Calculated properties

- WZ aluminium arsenide, pressurized to 2 GPa: r2SCAN meta-GGA lattice constant a 3.971 Å, lattice constant c 6.534 Å, density 3.793 g/cm³, mean distance to the nearest neighbour 2.436 Å, shortest distance from As to its first shell of neighbours 2.436 Å, longest distance from As to its first shell of neighbours 2.445 Å; vs lab value: AlAs (zincblende, F-43m) at ambient pressure: density = 3.7 g/cm³ (298 K)
- Cu₂HgSnTe₄ (space group I-42m, No. 121): r2SCAN meta-GGA lattice constant a 6.259 Å, lattice constant c 12.36 Å, density 6.561 g/cm³, mean distance to the nearest neighbour 2.643 Å, mean distance from Te to its 4 nearest neighbours 2.705 Å; vs lab value: a = 6.194 Å (tetragonal), density = 6.76 g/cm³ (stannite, 300 K, X-ray)
- In₃Al₃P₂Sb₄ (space group P3m1, No. 156): r2SCAN meta-GGA lattice constant a 4.339 Å, lattice constant c 21.38 Å, density 4.642 g/cm³, mean distance to the nearest neighbour 2.601 Å
- KLiSe (space group P4/nmm, No. 129): GGA-PBEsol lattice constant a 4.457 Å, lattice constant c 7.189 Å, density 2.907 g/cm³, mean distance to the nearest neighbour 2.851 Å, mean distance from Se to its 4 nearest neighbours 2.625 Å; vs lab value: a = 4.517, c = 7.241 Å (Guinier X-ray powder diffraction)